Simulation summary

BEEF-vdW run on Pd9AlMn2 (P-3m1, no. 164) finished: cell volume per atom = 15.4 A^3/atom
DFT (PBEsol) run on AgNiCo (I4mm, no. 107) finished: cell volume per atom = 12.6 A^3/atom
DFT (PBEsol) run on ZnBeSe2 (I-42d, no. 122) finished: cell volume per atom = 19.4 A^3/atom
optB86b-vdW run on CdB2SiO6 (R-3, no. 148) finished: cell volume per atom = 9.3 A^3/atom
r²SCAN+D3(BJ)-ATM run on bismuth selenochloride (P63mc, no. 186) finished: cell volume per atom = 30.0 A^3/atom
DFT (PBEsol) run on Au2Ag (C2/m, no. 12) finished: cell volume per atom = 16.8 A^3/atom
DFT (r2SCAN) run on ordered LiCl0.5Br0.5 (R-3m, no. 166) finished: cell volume per atom = 18.4 A^3/atom
DFT (PBEsol) run on Pb4AgAu (P4/mmm, no. 123) finished: cell volume per atom = 27.4 A^3/atom
PET-OMat-S (machine-learned potential) run on WInAlO6 (P312, no. 149), +2% biaxial strain in the (10-10) plane finished: cell volume per atom = 11.2 A^3/atom
DFT (r2SCAN) run on WTi3C3N (R3m, no. 160) finished: cell volume per atom = 10.0 A^3/atom
DFT (PBEsol) run on SnFeAg2S4 (Fmm2, no. 42) finished: cell volume per atom = 21.8 A^3/atom; vs observed: SnFeAg2S4 (I-42m): volume = 22.57 Å³/atom (diffraction)
DFT (PBEsol) run on HfTe4 (P4/mcc, no. 124) finished: cell volume per atom = 30.0 A^3/atom
rVV10 run on Nb3WO8 (R3m) finished: cell volume per atom = 12.4 A^3/atom
DFT (r2SCAN) run on ordered CoSi0.75Ge1.25 (P-43m, no. 215) finished: cell volume per atom = 13.8 A^3/atom
DFT (r2SCAN) run on Ir2Ag (I4/mmm) finished: cell volume per atom = 15.3 A^3/atom
vdW-DF3-opt2 run on ScYGe (P4/nmm, no. 129) finished: cell volume per atom = 22.6 A^3/atom
DFT (r2SCAN) run on ScYSe2 (R-3m, no. 166) finished: cell volume per atom = 22.1 A^3/atom
DFT (PBEsol) run on Li2CuP (F-43m) finished: cell volume per atom = 11.6 A^3/atom; vs observed: Li2CuP (P-3m1): volume = 13.68 Å³/atom (diffraction)
DFT (PBEsol) run on ordered Zn0.5Hg0.5Se0.25Te0.75 (P3m1, no. 156), -2.4% biaxial strain in the (10-10) plane finished: cell volume per atom = 29.1 A^3/atom
DFT (PBEsol) run on monoclinic BiVO4 finished: cell volume per atom = 12.6 A^3/atom; vs observed: volume = 12.88 Å³/atom (295 K, diffraction)
hybrid DFT (HSE06) run on ScZrLa2Ge2 (Immm, no. 71), at 2 GPa finished: cell volume per atom = 25.1 A^3/atom
hybrid DFT (HSE06) run on Sc3La2P4As (Imm2, no. 44), +2.4% biaxial strain in the (010) plane finished: cell volume per atom = 23.6 A^3/atom
hybrid DFT (HSE06) run on Mn3WMo2Nb3Ta3 (Imm2, no. 44) finished: cell volume per atom = 15.4 A^3/atom
hybrid DFT (HSE06) run on Mg4SO3 (Amm2, no. 38) finished: cell volume per atom = 14.7 A^3/atom
r²SCAN+rVV10 run on ZrV4W (F-43m), at 6 GPa finished: cell volume per atom = 14.6 A^3/atom
B1WC run on Ga2SnTe (I-42d) finished: cell volume per atom = 29.1 A^3/atom
DFT (r2SCAN) run on ordered Sn0.25Ge0.375Si0.375 (Cmm2, no. 35) finished: cell volume per atom = 24.5 A^3/atom
hybrid DFT (HSE06) run on In4Au2Cu (R-3m, no. 166) finished: cell volume per atom = 22.1 A^3/atom
r²SCAN+D3(BJ)-ATM+SOC run on Y2CSe (R-3m) finished: cell volume per atom = 20.0 A^3/atom
DFT (LDA) run on Pd2Nb (Immm, no. 71) finished: cell volume per atom = 14.9 A^3/atom
r²SCAN+D3(BJ) run on 2H-tungsten diselenide finished: cell volume per atom = 20.5 A^3/atom; vs observed: volume = 20.26 Å³/atom (diffraction)
DFT (r2SCAN) run on GaAlTe2Se (Cm) finished: cell volume per atom = 30.0 A^3/atom